{"compound": "AmNTe", "space_group": "P4/nmm", "method": "HSE06+D3(BJ)", "computed band gap [eV]": 0.00}
{"compound": "CsK2MnS4", "space_group": "I-42m", "method": "HSE06 hybrid DFT", "computed band gap [eV]": 2.00}
{"compound": "BaPdZn3", "space_group": "Pm-3m", "method": "DFT (PBEsol)", "bulk modulus [GPa]": 62}
{"compound": "C2H6Zn", "space_group": "P21/c", "method": "HSE06+D3", "mean electron effective mass [m_e]": 0.62}
{"compound": "BaPdO3", "space_group": "P63/mmc", "method": "r2SCAN meta-GGA", "hole mass (harmonic mean over directions) [m_e]": 2.927}
{"compound": "C20H17N3O3", "space_group": "P1", "system": "pressure: 4 GPa", "method": "r2SCAN+D3(BJ)", "volume [Å³/atom]": 8.0, "expt.": "C20H17N3O3 (P1) at ambient pressure: volume 10.45 Å³/atom (293 K, diffraction)"}
{"compound": "CrPd12", "space_group": "Im-3", "method": "PBEsol+SOC", "remark": "not the ground state", "net magnetic moment [μB/atom]": 0.06}
{"compound": "Ir7Pt", "space_group": "Fmm2", "system": "uniaxially strained by -3% along [001]", "method": "DFT-LDA", "computed band gap [eV]": 0.00}
{"compound": "La3Si2", "space_group": "P4/mbm", "system": "same cell size and shape as Pu3Si2", "method": "PBEsol+SOC", "computed band gap [eV]": 0.00}
{"compound": "PbTa7O9", "space_group": "P4/mmm", "method": "MACE-MPA-0 (machine-learned potential)", "shear modulus (Hill average) [GPa]": 74.65, "Young's modulus (Hill average) [GPa]": 199.2, "elastic constant C11 [GPa]": 358.4, "elastic constant C12 [GPa]": 148.4, "elastic constant C13 [GPa]": 140.6, "elastic constant C33 [GPa]": 256.9}
{"compound": "AlBiSe", "space_group": "Pnma", "method": "PBEsol+D3", "onset of strong absorption (10 per μm) [eV]": 1.894, "reflectance at 589 nm [%]": 41.73, "refractive index at 193 nm": 1.292, "extinction coefficient at 193 nm": 2.068}
{"compound": "C4Br4S3", "space_group": "P-1", "method": "r2SCAN+D3(BJ)", "density [g/cm³]": 3.063, "mean distance to the nearest neighbour [Å]": 1.718, "lattice constant a [Å]": 7.778, "lattice constant b [Å]": 8.155, "lattice constant c [Å]": 8.920, "mean distance from the Br site to its first shell of neighbours [Å]": 2.050}
{"compound": "ordered MgSnS1.5Se0.5", "space_group": "R-3m", "method": "WC", "density of states within about 0.2 eV of the Fermi level [states/eV per atom]": 0.050}
{"compound": "RuAl2", "space_group": "I4/mmm", "method": "MACE-MPA-0 (machine-learned potential)", "formation energy [eV/atom]": -0.69}
{"compound": "Ti5Ta", "space_group": "P-62m", "system": "uniaxially strained by +1.2% along [0001]", "method": "PET-OMAD-S (machine-learned potential)", "volume [Å³/atom]": 17.0}
{"compound": "ZrMo2SnSe8", "space_group": "P2/m", "system": "pressure: 4 GPa", "method": "rev-vdW-DF2", "volume [Å³/atom]": 21.1}
{"compound": "rock-salt PuSb", "method": "DFT-LDA", "volume [Å³/atom]": 28.1, "expt.": "volume 30.15 Å³/atom (diffraction)"}
{"compound": "TlAuSe", "space_group": "P4/nmm", "method": "r2SCAN+rVV10", "density [g/cm³]": 10.90, "mean distance to the nearest neighbour [Å]": 2.921, "lattice constant a [Å]": 4.119, "lattice constant c [Å]": 8.627, "mean distance from the Au site to its 4 nearest neighbours [Å]": 2.812}
{"compound": "ZrCu4Ga", "space_group": "F-43m", "method": "HSE06 hybrid DFT", "volume [Å³/atom]": 14.0}
{"compound": "UFe2P2", "space_group": "P4/nmm", "system": "+1% biaxial strain in the (001) plane", "method": "MS1", "density of states within about 0.2 eV of the Fermi level [states/eV per atom]": 0.850, "spin polarisation near the Fermi level [%]": 46.36, "largest spin moment on one atom [μB]": 0.318}
{"compound": "Ca2PdGa3Al4", "space_group": "P-4m2", "method": "DFT (PBEsol)", "formation energy [eV/atom]": -0.46}
{"compound": "Co5In2Ni", "space_group": "R3m", "system": "+2% biaxial strain in the (10-10) plane, other dimensions held", "method": "DFT (PBEsol)", "density of states within about 0.2 eV of the Fermi level [states/eV per atom]": 1.126, "spin polarisation near the Fermi level [%]": -65.46, "largest spin moment on one atom [μB]": 1.885, "energy relative to the unstrained cell [meV/atom]": 11.05, "mean in-plane stress, positive in tension [GPa]": 6.309}
{"compound": "Ca3NiMnO6", "space_group": "R-3c", "system": "-1.2% biaxial strain in the (11-20) plane", "method": "DFT (PBEsol)", "remark": "not the ground state", "net magnetic moment [μB/atom]": 0.45}
{"compound": "Ta2MoO8", "space_group": "Cmm2", "system": "+2.25% shear strain between [010] and [001]", "method": "r2SCAN meta-GGA", "remark": "doubtful: the cells may differ in a second way, such as a distortion that only some of them made, so their differences needn't come from the stated change", "computed smallest direct gap [eV]": 1.905}
{"compound": "Ti3Mo5", "space_group": "Im-3m", "method": "r2SCAN meta-GGA", "volume [Å³/atom]": 15.7}
{"compound": "NO2", "space_group": "P-1", "system": "at 4.5 GPa", "method": "DFT-LDA", "volume [Å³/atom]": 9.9, "expt.": "NO2 (P21/c) at ambient pressure: volume 13.54 Å³/atom (228 K, diffraction)"}
{"compound": "LaFe4Al8", "space_group": "I4/mmm", "system": "pressure: 5 GPa", "method": "HISS", "computed band gap [eV]": 0.00}
{"compound": "Al7P4Sb3", "space_group": "R3", "system": "biaxially strained by -2% in the (11-20) plane", "method": "TPSSh", "computed smallest direct gap [eV]": 1.991}
{"compound": "Cr4SnS8", "space_group": "F-43m", "system": "parallel (FM) spin order", "method": "r2SCAN meta-GGA", "largest spin moment on one atom [μB]": 3.063}
{"compound": "Al4B3As7", "space_group": "Imm2", "method": "PBE0-1/3", "computed smallest direct gap [eV]": 2.686}
{"compound": "Ca2FeO3Cl", "space_group": "P4/nmm", "system": "-1% biaxial strain in the (001) plane", "method": "r2SCAN meta-GGA", "density of states within about 0.4 eV of the Fermi level [states/eV per atom]": 0.172, "spin polarisation near the Fermi level [%]": -62.25, "largest spin moment on one atom [μB]": 3.906, "energy relative to the unstrained cell [meV/atom]": 2.004, "mean in-plane stress, positive in tension [GPa]": -2.064, "expt.": "unstrained Ca2FeO3Cl (P4/nmm): ordered moment 3.89 μB (for Fe, 4 K, neutron powder diffraction)"}
{"compound": "ordered In0.125Ga0.875Se0.625S0.375", "space_group": "P3m1", "system": "pressure: 1.5 GPa", "method": "r2SCAN+D3(BJ)", "hole mass (harmonic mean over directions) [m_e]": 0.342}